Relaxed structures from a DFT study of interstitial Pt in LiTaO3 (R3c)

They can include metastable forms and reference structures, such as a clean host or a free molecule. Learned potentials proposed many of the starting structures, and made any amorphous part.

A periodic cell (Li16O48PtTa16, charge +5, atomic moments summing to 0.9 μB), relaxed in r2SCAN with forces of up to 0.14 eV/Å left:
81
Lattice="5.1374 -8.8982 0 -5.1374 -8.8982 0 -5.1374 -2.9661 -9.201" pbc="T T T"
Li -2.571 -16.326 -9.155
Ta -2.55 -10.362 -9.017
Ta -5.047 -14.844 -8.514
Ta -7.748 -10.308 -8.504
Ta -5.205 -5.999 -8.504
O -6.785 -15.053 -7.551
O -4.218 -19.482 -7.485
O -4.131 -16.158 -7.499
O -1.669 -15.045 -7.5
O -4.486 -13.306 -7.487
O -6.674 -11.67 -7.53
O -1.683 -11.65 -7.49
O -4.119 -10.539 -7.495
O -1.915 -8.957 -7.517
O -7.077 -8.827 -7.514
O -4.16 -7.269 -7.48
O -4.54 -4.388 -7.539
Li -7.717 -13.318 -7.183
Li -5.089 -17.772 -6.917
Li -2.582 -13.429 -6.872
Li -5.226 -8.864 -6.919
Pt -2.584 -10.375 -6.29
Ta -2.548 -7.232 -6.262
Ta -2.575 -16.321 -6.169
Ta 0.109 -11.967 -6.22
Ta -5.278 -11.935 -6.221
O -3.443 -11.922 -5.253
O -0.841 -10.358 -5.278
O -3.429 -8.909 -5.272
O -3.625 -17.619 -5.203
O -3.185 -14.761 -5.211
O -6.143 -13.239 -5.208
O -1.002 -13.144 -5.212
O -5.72 -10.337 -5.234
O -6.057 -7.673 -5.203
O -0.998 -7.645 -5.214
O -3.268 -5.863 -5.217
O -3.46 -3.143 -5.208
Li -2.594 -19.226 -4.623
Li -5.091 -14.86 -4.636
Li -0.05 -14.87 -4.626
Li -2.587 -10.426 -3.963
Ta -2.551 -13.345 -3.863
Ta -0.038 -8.88 -3.865
Ta -2.575 -4.448 -3.891
Ta -5.17 -8.934 -3.841
Li -2.587 -16.301 -2.951
O -4.24 -13.55 -2.973
O 0.995 -10.234 -2.97
O -4.47 -7.361 -2.988
O -1.659 -18.017 -2.922
O -1.55 -14.661 -2.937
O 0.915 -13.506 -2.925
O -1.645 -9.148 -2.861
O 0.602 -7.366 -2.935
O -1.617 -5.789 -2.915
O -1.897 -2.932 -2.93
O -1.967 -11.829 -2.844
O -4.132 -10.195 -2.847
Li -5.091 -11.857 -2.31
Li -0.047 -11.815 -2.335
Li -2.594 -7.469 -2.32
Ta 0.066 -14.767 -1.67
Ta 2.577 -10.468 -1.654
Ta -0.097 -5.907 -1.657
Ta -2.574 -10.386 -1.459
O -0.919 -16.235 -0.715
O 1.828 -8.88 -0.682
O 1.669 -6.035 -0.71
O -0.626 -13.347 -0.595
O 1.563 -11.734 -0.635
O -0.921 -10.602 -0.552
O -3.202 -8.837 -0.559
O -0.976 -7.218 -0.592
O -3.48 -6.131 -0.634
O -0.669 -4.389 -0.633
O -0.98 -1.685 -0.592
O -3.598 -11.698 -0.548
Li -2.54 -13.251 -0.114
Li -5.074 -8.965 -0.081
Li -0.087 -8.913 -0.078

A periodic cell (Li16O48PtTa16, charge +3, atomic moments summing to 0.9 μB), relaxed in r2SCAN with forces of up to 0.14 eV/Å left:
81
Lattice="5.1374 -8.8982 0 -5.1374 -8.8982 0 -5.1374 -2.9661 -9.201" pbc="T T T"
Li -7.657 -16.271 -9.197
Li -5.13 -11.902 -9.197
Pt -5.165 -8.844 -8.574
Ta -5.188 -5.815 -8.574
Ta -5.145 -14.834 -8.474
Ta -7.789 -10.46 -8.536
Ta -2.494 -10.407 -8.512
O -1.63 -15.045 -7.558
O -6.96 -8.848 -7.569
O -4.224 -7.311 -7.551
O -4.48 -4.38 -7.558
O -4.24 -19.455 -7.534
O -4.119 -16.145 -7.519
O -6.803 -15.058 -7.531
O -4.517 -13.308 -7.501
O -6.704 -11.661 -7.519
O -1.555 -11.724 -7.541
O -4.178 -10.6 -7.481
O -1.964 -8.851 -7.533
Li -5.148 -17.749 -6.909
Li -7.688 -13.366 -6.941
Li -2.607 -13.361 -6.936
Li -5.091 -8.949 -6.29
Ta -2.546 -16.306 -6.193
Ta -5.147 -11.867 -6.171
Ta -0.003 -11.857 -6.218
Ta -2.581 -7.42 -6.184
O -3.575 -17.636 -5.271
O -3.169 -14.771 -5.257
O -3.247 -5.86 -5.287
O -3.492 -3.131 -5.252
O -6.161 -13.192 -5.236
O -0.964 -13.199 -5.241
O -3.47 -12.071 -5.249
O -5.748 -10.342 -5.165
O -0.661 -10.336 -5.246
O -3.584 -8.707 -5.171
O -6.067 -7.656 -5.19
O -0.938 -7.626 -5.25
Li -5.115 -14.828 -5.064
Li -2.606 -10.36 -4.626
Li -7.682 -10.338 -4.599
Li -5.122 -5.981 -4.616
Ta -2.484 -13.324 -3.962
Ta -2.635 -4.384 -3.967
Ta -0.023 -8.939 -3.948
Ta -5.148 -8.895 -3.775
O -4.228 -13.477 -3.037
O 0.683 -7.352 -2.999
O -1.648 -5.818 -3
O -1.675 -17.985 -2.893
O -1.589 -14.648 -2.914
O 0.901 -13.542 -2.944
O -1.899 -11.803 -2.94
O -4.136 -10.222 -2.871
O 0.989 -10.209 -2.938
O -1.625 -9.089 -2.923
O -4.497 -7.349 -2.887
O -1.968 -2.91 -2.945
Li -5.181 -11.813 -2.37
Li -2.621 -7.449 -2.359
Li -2.547 -16.311 -2.333
Li 0.01 -11.856 -2.261
Ta -0.032 -5.861 -2.007
Ta 0.009 -14.776 -1.6
Ta -2.524 -10.432 -1.609
Ta 2.499 -10.368 -1.604
O -0.703 -4.291 -0.829
O -3.18 -8.831 -0.65
O -1.031 -16.121 -0.637
O -0.644 -13.273 -0.632
O -3.549 -11.694 -0.604
O 1.549 -11.689 -0.622
O -0.911 -10.578 -0.613
O 1.897 -8.823 -0.629
O -0.927 -7.208 -0.609
O -3.499 -6.127 -0.61
O 1.575 -6.046 -0.613
O -0.942 -1.631 -0.636
Li 2.522 -13.305 -0.064
Li -5.145 -8.863 -0.11

A periodic cell (Li16O48PtTa16, charge +1, atomic moments summing to 0.9 μB), relaxed in r2SCAN with forces of up to 0.23 eV/Å left:
81
Lattice="5.1374 -8.8982 0 -5.1374 -8.8982 0 -5.1374 -2.9661 -9.201" pbc="T T T"
Li -2.62 -7.363 -9.167
Li -2.609 -16.257 -9.121
Li -5.154 -11.799 -8.668
Ta -5.201 -14.782 -8.46
Ta -7.716 -10.37 -8.474
Ta -2.614 -10.349 -8.462
Ta -5.182 -5.896 -8.494
O -4.234 -19.461 -7.515
O -4.189 -16.096 -7.5
O -6.847 -14.995 -7.504
O -1.692 -15.005 -7.502
O -4.552 -13.262 -7.45
O -6.727 -11.66 -7.468
O -1.597 -11.689 -7.54
O -7.111 -8.814 -7.516
O -1.986 -8.827 -7.469
O -4.192 -7.233 -7.513
O -4.528 -4.387 -7.503
O -4.236 -10.572 -7.436
Li -5.176 -17.77 -7.035
Li -5.202 -8.88 -6.903
Li -2.601 -13.311 -6.844
Li -2.599 -4.409 -6.833
Ta -2.601 -16.259 -6.187
Ta -0.044 -11.854 -6.216
Ta -2.662 -7.384 -6.199
Ta -5.183 -11.868 -6.079
O -0.714 -10.304 -5.256
O -3.317 -5.83 -5.251
O -3.607 -17.624 -5.242
O -3.256 -14.757 -5.187
O -1.066 -13.15 -5.248
O -6.249 -13.142 -5.21
O -5.898 -10.327 -5.181
O -3.646 -8.691 -5.176
O -6.117 -7.604 -5.193
O -0.989 -7.539 -5.204
O -3.556 -3.144 -5.196
O -3.547 -12.033 -5.126
Li -0.135 -14.781 -4.654
Li 2.478 -10.374 -4.554
Li -0.055 -5.853 -4.609
Li -2.61 -10.345 -4.548
Ta -0.042 -8.867 -4.041
Ta -5.255 -8.959 -3.9
Ta -2.727 -4.407 -3.851
Ta -2.579 -13.303 -3.837
O -1.277 -5.55 -3.037
O -1.735 -17.989 -2.895
O -1.572 -14.667 -2.927
O 0.725 -13.345 -2.904
O -1.942 -11.783 -2.879
O -4.176 -10.215 -2.91
O 0.929 -10.13 -2.881
O -1.616 -9.139 -2.899
O -2.025 -2.898 -2.874
O -4.13 -13.526 -2.791
O -4.717 -7.493 -2.757
O 0.572 -7.42 -2.842
Pt -2.81 -6.815 -2.728
Li -0.084 -11.726 -2.257
Li 2.542 -7.377 -2.298
Li -0.057 -2.989 -2.264
Ta -0.075 -14.732 -1.577
Ta 2.508 -10.366 -1.565
Ta -2.64 -10.332 -1.576
Li -0.08 -8.868 -1.516
Ta 0.011 -5.929 -1.528
O -1.051 -16.063 -0.563
O -0.723 -13.254 -0.559
O -3.621 -11.671 -0.602
O 1.501 -11.663 -0.58
O -0.938 -10.473 -0.603
O -3.26 -8.842 -0.56
O 1.79 -8.823 -0.593
O -3.51 -6.058 -0.592
O 1.65 -6.083 -0.58
O -0.702 -4.403 -0.591
O -0.983 -1.652 -0.594
O -0.889 -7.321 -0.497
Li -0.046 -17.718 -0.018

A periodic cell (Li16O48PtTa16), relaxed in r2SCAN with forces of up to 0.32 eV/Å left:
81
Lattice="5.1374 -8.8982 0 -5.1374 -8.8982 0 -5.1374 -2.9661 -9.201" pbc="T T T"
Li -2.583 -16.303 -9.18
Li -2.619 -7.447 -9.161
Ta -5.161 -14.805 -8.523
Ta -2.601 -10.497 -8.546
Ta -7.674 -10.399 -8.537
Ta -5.188 -5.968 -8.525
Li -5.076 -17.794 -8.05
O -1.555 -11.896 -7.721
O -4.176 -19.607 -7.621
O -4.165 -16.167 -7.557
O -6.678 -11.716 -7.557
O -2.013 -8.77 -7.634
O -1.673 -15.076 -7.54
O -6.795 -14.997 -7.498
O -4.501 -13.302 -7.529
O -4.214 -10.593 -7.517
O -7.08 -8.878 -7.525
O -4.159 -7.243 -7.532
O -4.442 -4.476 -7.542
Li -2.589 -13.401 -6.916
Li -7.687 -13.303 -6.899
Li -5.139 -8.853 -6.855
Ta 0.057 -11.999 -6.266
Ta -2.646 -16.356 -6.209
Ta -5.162 -11.864 -6.205
Ta -2.606 -7.289 -6.158
Pt -1.295 -9.846 -6.086
O -3.265 -14.804 -5.253
O -1.045 -13.259 -5.294
O -3.394 -3.219 -5.327
O -3.589 -17.651 -5.189
O -6.142 -13.193 -5.218
O -3.524 -12.093 -5.229
O -5.788 -10.334 -5.222
O -3.637 -8.648 -5.231
O -6.127 -7.628 -5.222
O -3.329 -5.832 -5.211
O -1.03 -7.384 -5.053
O -0.336 -10.783 -4.661
Li -0.075 -14.859 -4.645
Li 2.533 -10.391 -4.629
Li -5.123 -14.759 -4.541
Li -2.879 -10.465 -4.344
Ta -2.606 -13.377 -3.94
Ta -5.187 -8.863 -3.896
Ta -0.057 -8.863 -3.934
Ta -2.572 -4.434 -3.905
O -4.256 -13.575 -2.965
O -1.636 -17.958 -2.877
O -1.589 -14.681 -2.945
O 0.885 -13.47 -2.936
O -2.022 -11.855 -2.932
O -4.165 -10.206 -2.94
O -1.67 -9.138 -2.917
O 0.632 -7.352 -2.925
O -4.496 -7.334 -2.934
O -1.627 -5.744 -2.899
O -1.946 -2.887 -2.947
Li -0.06 -11.711 -2.839
O 1.038 -10.084 -2.802
Li -2.569 -7.452 -2.322
Li 2.51 -7.427 -2.321
Li -0.013 -2.953 -2.283
Ta -0.016 -14.784 -1.663
Ta -2.596 -10.405 -1.578
Ta 2.541 -10.405 -1.605
Ta 0.003 -5.95 -1.617
O -3.596 -11.741 -0.65
O -3.231 -8.852 -0.671
O -1.022 -7.287 -0.676
O -0.981 -16.082 -0.577
O -0.667 -13.349 -0.552
O 1.58 -11.697 -0.577
O -0.955 -10.589 -0.611
O 1.894 -8.831 -0.639
O 1.624 -6.159 -0.638
O -3.556 -6.113 -0.576
O -0.671 -4.422 -0.64
O -0.913 -1.705 -0.649
Li -5.151 -8.904 -0.035
Li -0.026 -8.911 -0.05

A periodic cell (Li16O48PtTa16), relaxed in r2SCAN with forces of up to 0.37 eV/Å left:
81
Lattice="5.1374 -8.8982 0 -5.1374 -8.8982 0 -5.1374 -2.9661 -9.201" pbc="T T T"
Li -5.116 -11.871 -9.146
Li -2.546 -7.422 -9.144
Ta -7.668 -10.389 -8.497
Ta -2.589 -10.389 -8.528
Ta -5.138 -5.994 -8.531
Ta -5.151 -14.808 -8.422
O -4.098 -7.377 -7.689
O -6.789 -15.12 -7.555
O -4.228 -10.626 -7.569
O -4.437 -4.449 -7.553
O -4.203 -19.448 -7.538
O -4.17 -16.193 -7.49
O -1.635 -15.08 -7.538
O -6.7 -11.699 -7.477
O -1.597 -11.741 -7.547
O -7.026 -8.867 -7.492
O -1.936 -8.897 -7.514
O -4.495 -13.318 -7.447
Li -7.653 -13.388 -7.015
Li -5.134 -9.003 -6.97
Li -2.582 -13.365 -6.854
Li -0.062 -8.911 -6.895
Ta 0.014 -11.884 -6.403
Ta -2.654 -16.35 -6.245
Ta -2.645 -7.507 -6.202
Ta -5.112 -11.824 -6.122
O -2.848 -5.651 -5.435
O -3.482 -8.998 -5.256
O -3.577 -17.659 -5.217
O -3.189 -14.772 -5.247
O -0.993 -13.101 -5.224
O -3.458 -12.067 -5.187
O -0.593 -10.392 -5.217
O -5.764 -10.286 -5.223
O -0.974 -7.668 -5.208
O -3.582 -3.161 -5.161
O -6.047 -13.085 -5.084
O -6.239 -7.669 -5.08
Pt -4.691 -6.372 -5.113
Li -2.495 -10.482 -4.609
Li -7.642 -10.366 -4.586
Li -0.035 -5.926 -4.603
Ta -2.536 -13.401 -3.907
Li -0.002 -11.858 -3.861
Ta -0.025 -8.91 -3.916
Ta -5.014 -8.813 -3.909
Ta -2.591 -4.431 -3.88
O 0.651 -7.374 -2.954
O -1.574 -18.042 -2.901
O -1.555 -14.679 -2.876
O -4.186 -13.564 -2.926
O -1.793 -11.847 -2.935
O 0.959 -10.292 -2.928
O -4.089 -10.242 -2.9
O -1.623 -9.116 -2.899
O -1.609 -5.789 -2.92
O -1.907 -2.917 -2.925
O 0.921 -13.394 -2.786
O -4.436 -7.563 -2.562
Li -5.129 -11.858 -2.376
Li -2.527 -16.352 -2.325
Li -2.503 -7.449 -2.186
Li 0.052 -11.87 -1.798
Ta 0.026 -14.809 -1.58
Ta -2.56 -10.426 -1.616
Ta 2.593 -10.38 -1.623
Ta 0.012 -5.944 -1.63
O 1.926 -8.846 -0.671
O -0.656 -4.404 -0.671
O -1.022 -16.105 -0.593
O -0.615 -13.307 -0.572
O -3.556 -11.733 -0.646
O 1.576 -11.674 -0.572
O -0.907 -10.616 -0.577
Li -5.102 -8.854 -0.56
O -3.127 -8.895 -0.589
O -0.991 -7.256 -0.625
O -3.469 -6.117 -0.567
O 1.628 -6.147 -0.629
O -0.916 -1.714 -0.621
Li -2.569 -4.422 -0.069

A periodic cell (Li16O48PtTa16, charge -1, atomic moments summing to 0.8 μB), relaxed in r2SCAN with forces of up to 0.27 eV/Å left:
81
Lattice="5.1374 -8.8982 0 -5.1374 -8.8982 0 -5.1374 -2.9661 -9.201" pbc="T T T"
Li -7.712 -7.487 -9.189
Li -0.079 -11.81 -9.129
Li -2.598 -7.367 -9.136
Ta -5.173 -14.951 -8.56
Pt -3.891 -12.688 -8.493
Ta -7.664 -10.402 -8.465
Ta -5.162 -5.906 -8.46
Ta -2.633 -10.301 -8.411
O -6.882 -15.111 -7.59
O -4.152 -19.468 -7.456
O -4.124 -16.221 -7.538
O -1.653 -15.023 -7.47
O -6.703 -11.689 -7.461
O -1.458 -11.584 -7.482
O -7.052 -8.836 -7.522
O -4.173 -7.232 -7.464
O -4.484 -4.398 -7.47
O -1.857 -8.837 -7.418
O -4.183 -10.224 -7.249
O -4.809 -13.648 -7.057
Li -5.119 -17.822 -6.923
Li -7.627 -13.376 -6.867
Li -5.218 -8.753 -6.775
Li -2.361 -13.371 -6.637
Ta -2.592 -16.318 -6.192
Ta -5.094 -11.799 -6.209
Ta 0.02 -11.834 -6.165
Ta -2.579 -7.402 -6.193
O -3.574 -17.643 -5.187
O -3.199 -14.797 -5.197
O -1.007 -13.18 -5.21
O -3.477 -12.087 -5.201
O -5.814 -10.297 -5.179
O -0.662 -10.31 -5.166
O -6.076 -7.618 -5.21
O -0.911 -7.545 -5.168
O -3.187 -5.839 -5.226
O -6.189 -13.042 -5.088
O -3.548 -8.671 -5.123
O -3.515 -3.1 -5.129
Li -5.146 -14.681 -4.749
Li -2.612 -10.388 -4.61
Li 0.022 -14.811 -4.522
Li -2.524 -1.474 -4.532
Ta -5.186 -8.916 -3.877
Ta -0.025 -8.85 -3.93
Ta -2.576 -4.442 -3.875
Ta -2.562 -13.356 -3.847
O 0.866 -13.588 -2.965
O -1.664 -18.06 -2.909
O -1.592 -14.702 -2.915
O -4.227 -13.552 -2.9
O -1.944 -11.814 -2.928
O -4.149 -10.249 -2.929
O -4.524 -7.385 -2.884
O -1.584 -5.759 -2.872
O -1.923 -2.924 -2.862
O 0.935 -10.148 -2.801
O -1.611 -9.07 -2.817
O 0.639 -7.401 -2.824
Li -0.014 -11.903 -2.277
Li -2.597 -7.373 -2.259
Li 2.601 -7.449 -2.254
Li -0.029 -2.962 -2.29
Ta 0.01 -14.854 -1.571
Ta 2.518 -10.496 -1.561
Ta -2.653 -10.398 -1.588
Ta -0.009 -5.897 -1.575
Li -0.195 -8.918 -1.168
O 1.509 -12.023 -0.821
O 2.075 -8.681 -0.765
O -1.019 -10.698 -0.672
O -0.994 -16.091 -0.55
O -0.752 -13.353 -0.641
O -3.637 -11.72 -0.613
O -3.234 -8.872 -0.572
O -1.011 -7.259 -0.632
O -3.484 -6.165 -0.612
O -0.667 -4.397 -0.578
O -0.962 -1.686 -0.56
O 1.611 -6.076 -0.54

A periodic cell (Li16O48PtTa16, charge -2), relaxed in r2SCAN with forces of up to 0.19 eV/Å left:
81
Lattice="5.1374 -8.8982 0 -5.1374 -8.8982 0 -5.1374 -2.9661 -9.201" pbc="T T T"
Li -5.101 -11.807 -9.167
Li -7.56 -7.351 -9.194
Li -2.624 -7.443 -9.163
Ta -5.075 -14.834 -8.495
Ta -2.557 -10.43 -8.46
Ta -7.704 -10.333 -8.488
Ta -5.068 -5.819 -8.37
O -4.544 -3.922 -8.035
O -4.073 -7.414 -7.64
O -4.116 -16.159 -7.499
O -6.718 -15.088 -7.516
O -1.676 -14.992 -7.543
O -4.48 -13.322 -7.479
O -6.705 -11.702 -7.534
O -4.231 -10.628 -7.507
O -1.896 -8.896 -7.493
O -7.003 -8.807 -7.523
O -4.126 -19.353 -7.427
Li -7.625 -13.371 -7.401
O -1.629 -11.678 -7.376
Li -5.094 -8.91 -6.972
Li -2.554 -13.324 -6.773
Li -0.012 -8.936 -6.797
Ta 0.141 -11.989 -6.276
Ta -2.557 -16.303 -6.199
Ta -5.178 -11.888 -6.178
Ta -2.518 -7.444 -6.205
Pt -4.256 -5.642 -5.897
O -0.769 -7.698 -5.348
O -3.482 -17.615 -5.173
O -3.178 -14.769 -5.19
O -6.166 -13.238 -5.229
O -3.563 -12.055 -5.16
O -5.816 -10.366 -5.198
O -0.554 -10.364 -5.225
O -3.582 -8.823 -5.244
O -6.064 -7.652 -5.194
O -1.093 -13.077 -5.148
O -3.435 -2.945 -5.12
Li -2.458 -10.429 -4.75
Li -2.529 -19.214 -4.511
O -2.761 -6.436 -4.476
Li 0.005 -5.982 -4.533
Li -0.419 -15.073 -4.101
Ta 0.002 -8.931 -3.953
Ta -2.664 -4.475 -4.003
Ta -5.103 -8.96 -3.908
Ta -2.584 -13.302 -3.846
O -1.66 -9.078 -2.984
O -1.645 -18.031 -2.925
O 0.879 -13.59 -2.883
O -4.198 -13.476 -2.858
O -1.899 -11.778 -2.88
O 0.975 -10.198 -2.872
O -4.616 -7.41 -2.856
O 0.587 -7.337 -2.943
O -1.983 -2.933 -2.927
O -1.633 -14.647 -2.818
O -4.16 -10.225 -2.834
Li -2.558 -7.282 -2.679
O -1.517 -5.527 -2.701
Li 0.025 -11.871 -2.341
Li 2.476 -7.412 -2.225
Li -0.099 -3.01 -2.165
Ta 2.578 -10.424 -1.633
Ta -2.514 -10.331 -1.595
Ta 0.005 -14.815 -1.498
Ta -0.005 -5.892 -1.547
O -3.117 -8.741 -0.698
O -0.938 -1.764 -0.673
O -0.684 -13.294 -0.584
O 1.56 -11.749 -0.628
O -0.892 -10.539 -0.572
O 1.96 -8.884 -0.593
O 1.711 -6.192 -0.631
O -3.484 -6.058 -0.563
O -0.944 -16.187 -0.547
O -3.468 -11.594 -0.503
O -0.938 -7.212 -0.537
O -0.505 -4.348 -0.513
Li -5.078 -8.963 -0.403

A periodic cell (Li16O48PtTa16, charge -2), relaxed in r2SCAN with forces of up to 0.19 eV/Å left:
81
Lattice="5.1374 -8.8982 0 -5.1374 -8.8982 0 -5.1374 -2.9661 -9.201" pbc="T T T"
Li -0.012 -11.798 -9.165
Li -7.752 -7.542 -9.188
Li -2.556 -7.454 -9.168
Ta -5.112 -14.851 -8.472
Ta -2.646 -10.335 -8.458
Ta -5.203 -5.982 -8.479
Ta -7.642 -10.459 -8.38
O -6.249 -11.849 -8.03
Li -7.778 -13.327 -7.774
O -4.351 -19.442 -7.563
O -4.144 -16.215 -7.505
O -6.808 -15.006 -7.529
O -1.696 -15.038 -7.493
O -1.643 -11.702 -7.5
O -7.003 -8.829 -7.532
O -1.963 -8.803 -7.511
O -4.179 -7.246 -7.468
O -4.6 -4.426 -7.52
O -4.448 -13.432 -7.416
O -4.163 -10.545 -7.362
Li -0.061 -8.908 -6.939
Li -2.64 -13.303 -6.81
Li -5.119 -8.91 -6.753
Ta -5.369 -11.921 -6.252
Ta -2.582 -16.326 -6.177
Ta -0.142 -11.913 -6.196
Ta -2.586 -7.336 -6.168
Pt -7.979 -11.348 -5.963
O -1.194 -13.302 -5.361
O -3.603 -17.623 -5.184
O -3.588 -12.116 -5.193
O -5.642 -10.283 -5.152
O -0.743 -10.291 -5.232
O -3.539 -8.665 -5.164
O -6.082 -7.63 -5.172
O -0.947 -7.589 -5.198
O -3.262 -5.851 -5.184
O -3.268 -14.873 -5.147
O -5.961 -13.364 -5.102
Li -2.707 -10.429 -4.748
Li -0.055 -14.772 -4.498
O 0.912 -12.225 -4.5
Li 0 -6.021 -4.501
Li 2.608 -9.983 -4.141
Ta -2.547 -4.327 -4.021
Ta -2.644 -13.323 -3.942
Ta -0.07 -8.901 -3.9
Ta -5.111 -8.89 -3.847
O -1.902 -11.814 -2.976
O -1.512 -14.612 -2.935
O -4.13 -10.242 -2.87
O 1.008 -10.116 -2.859
O 0.616 -7.359 -2.923
O -1.533 -5.713 -2.94
O -1.945 -2.851 -2.887
O -1.619 -17.954 -2.828
O -4.19 -13.511 -2.835
O -1.648 -9.066 -2.825
O -4.448 -7.411 -2.849
O 1.127 -13.711 -2.677
Li 0.106 -11.941 -2.663
Li -0.043 -2.954 -2.303
Li -2.533 -16.23 -2.212
Li -2.569 -7.273 -2.206
Ta -2.563 -10.446 -1.609
Ta -0.067 -5.911 -1.638
Ta 0.023 -14.83 -1.545
Ta 2.562 -10.378 -1.501
O -0.907 -10.703 -0.662
O -1.078 -7.202 -0.687
O -1.079 -16.177 -0.622
O -3.557 -11.726 -0.552
O 1.607 -11.73 -0.561
O 1.857 -8.867 -0.56
O 1.586 -6.144 -0.589
O -0.697 -4.372 -0.621
O -0.917 -1.659 -0.583
O -0.657 -13.361 -0.534
O -3.172 -9.01 -0.455
O -3.534 -6.277 -0.486
Li -0.085 -8.902 -0.375

A periodic cell (Li16O48PtTa16), relaxed in r2SCAN with forces of up to 0.33 eV/Å left:
81
Lattice="5.1374 -8.8982 0 -5.1374 -8.8982 0 -5.1374 -2.9661 -9.201" pbc="T T T"
Li -7.683 -16.317 -9.193
Li -7.697 -7.423 -9.194
Li -0.02 -11.888 -9.145
Li -5.119 -11.846 -9.137
Ta -5.071 -14.847 -8.498
Ta -7.698 -10.353 -8.482
Ta -2.591 -10.406 -8.482
Ta -5.131 -6.046 -8.497
Li -7.58 -13.357 -8.019
O -4.098 -7.464 -7.687
O -6.714 -15.153 -7.582
O -4.568 -4.306 -7.611
O -4.197 -19.437 -7.457
O -4.08 -16.162 -7.514
O -1.617 -15.039 -7.478
O -4.483 -13.325 -7.48
O -6.702 -11.712 -7.518
O -1.569 -11.681 -7.483
O -4.216 -10.62 -7.503
O -7.04 -8.85 -7.486
O -1.843 -8.916 -7.505
Li -5.124 -8.954 -6.873
Li -5.089 -17.75 -6.846
Li -2.509 -13.319 -6.825
Ta -2.56 -16.31 -6.161
Ta -5.178 -11.901 -6.167
Ta -2.496 -7.537 -6.233
Ta -0.012 -11.729 -6.122
Pt -3.831 -5.368 -6.071
O -3.585 -8.802 -5.25
O -0.81 -7.663 -5.28
O -3.546 -17.637 -5.177
O -3.19 -14.777 -5.181
O -1.044 -13.089 -5.195
O -3.531 -12.066 -5.173
O -5.803 -10.345 -5.217
O -0.728 -10.272 -5.173
O -6.063 -7.634 -5.183
O -6.13 -13.193 -5.149
O 1.564 -11.835 -5.008
Li -2.606 -10.399 -4.592
O -2.89 -6.311 -4.639
Li -0.017 -5.933 -4.573
Li -2.527 -19.202 -4.512
Li -0.258 -14.901 -4.302
Ta -2.588 -13.309 -3.855
Ta -5.142 -8.923 -3.901
Ta 0.025 -8.872 -3.862
Ta -2.587 -4.399 -3.883
O -1.655 -18.022 -2.923
O -1.563 -14.649 -2.901
O 0.929 -13.585 -2.88
O -1.896 -11.778 -2.893
O -4.128 -10.227 -2.9
O 0.972 -10.186 -2.859
O -1.654 -9.023 -2.895
O -4.556 -7.403 -2.89
O 0.653 -7.329 -2.908
O -1.902 -2.9 -2.877
O -4.175 -13.502 -2.837
Li -2.596 -7.258 -2.776
O -1.497 -5.636 -2.773
Li 0.031 -11.895 -2.297
Li -0.023 -2.967 -2.266
Li 2.587 -7.397 -2.239
Ta 2.602 -10.39 -1.575
Ta -2.554 -10.334 -1.619
Ta 0.004 -5.946 -1.559
Ta 0.003 -14.85 -1.536
O -0.995 -16.189 -0.609
O -0.63 -13.298 -0.63
O 1.575 -11.728 -0.633
O 1.93 -8.865 -0.597
O 1.69 -6.152 -0.617
O -3.492 -6.134 -0.573
O -0.646 -4.378 -0.597
O -0.919 -1.714 -0.598
O -3.519 -11.633 -0.532
O -0.961 -10.556 -0.526
O -3.205 -8.893 -0.516
O -0.961 -7.241 -0.541

A periodic cell (Li16O48PtTa16), relaxed in r2SCAN with forces of up to 0.25 eV/Å left:
81
Lattice="5.1374 -8.8982 0 -5.1374 -8.8982 0 -5.1374 -2.9661 -9.201" pbc="T T T"
Li -2.591 -7.384 -9.199
Li -2.603 -16.23 -9.067
Li -5.157 -11.8 -8.669
Ta -5.21 -14.811 -8.486
Ta -7.728 -10.341 -8.451
Ta -2.589 -10.34 -8.486
Ta -5.177 -5.901 -8.501
O -4.227 -19.49 -7.464
O -4.18 -16.068 -7.465
O -6.851 -15.005 -7.519
O -1.691 -15.008 -7.502
O -4.559 -13.269 -7.457
O -6.734 -11.662 -7.458
O -1.6 -11.689 -7.545
O -7.063 -8.825 -7.455
O -1.996 -8.812 -7.486
O -4.193 -7.241 -7.531
O -4.553 -4.382 -7.519
O -4.221 -10.589 -7.448
Li -5.171 -17.767 -7.095
Li -5.157 -8.901 -6.907
Li -2.613 -13.305 -6.834
Li -2.607 -4.404 -6.841
Ta -2.594 -16.258 -6.175
Ta -0.052 -11.861 -6.2
Ta -2.669 -7.359 -6.182
Ta -5.179 -11.885 -6.097
O -3.369 -5.756 -5.382
O -3.599 -17.632 -5.234
O -3.248 -14.768 -5.16
O -1.082 -13.161 -5.244
O -6.257 -13.15 -5.216
O -5.893 -10.337 -5.178
O -0.736 -10.306 -5.247
O -3.665 -8.707 -5.226
O -6.109 -7.583 -5.171
O -0.977 -7.542 -5.23
O -3.58 -3.143 -5.18
O -3.556 -12.05 -5.125
Li -0.14 -14.774 -4.649
Li -5.182 -14.743 -4.611
Li -2.628 -10.363 -4.553
Li 2.485 -10.403 -4.553
Ta -0.045 -8.871 -4.052
Ta -5.252 -8.962 -3.92
Ta -2.736 -4.465 -3.861
Ta -2.564 -13.321 -3.803
O -1.264 -5.576 -3.065
O -1.731 -17.998 -2.909
O -1.556 -14.647 -2.902
O 0.71 -13.311 -2.902
O -1.954 -11.767 -2.874
O -4.167 -10.202 -2.914
O 0.922 -10.136 -2.889
O -1.617 -9.121 -2.895
O -2.039 -2.923 -2.883
O -4.138 -13.521 -2.781
O -4.718 -7.492 -2.767
O 0.571 -7.429 -2.843
Pt -2.814 -6.824 -2.832
Li -2.56 -16.261 -2.272
Li -0.104 -11.728 -2.251
Li -0.067 -2.991 -2.284
Ta 0.085 -14.756 -1.581
Ta 2.512 -10.383 -1.583
Ta -2.641 -10.31 -1.571
Li -0.063 -8.861 -1.519
Ta -0.02 -5.934 -1.537
O -1.041 -16.06 -0.573
O -0.69 -13.239 -0.581
O -3.61 -11.663 -0.598
O 1.517 -11.658 -0.57
O -0.937 -10.455 -0.605
O -3.265 -8.82 -0.553
O 1.795 -8.83 -0.613
O 1.625 -6.091 -0.589
O -0.72 -4.405 -0.596
O -0.974 -1.662 -0.619
O -0.911 -7.315 -0.485
O 1.511 -14.876 -0.288
Li 5.078 -8.823 0.001
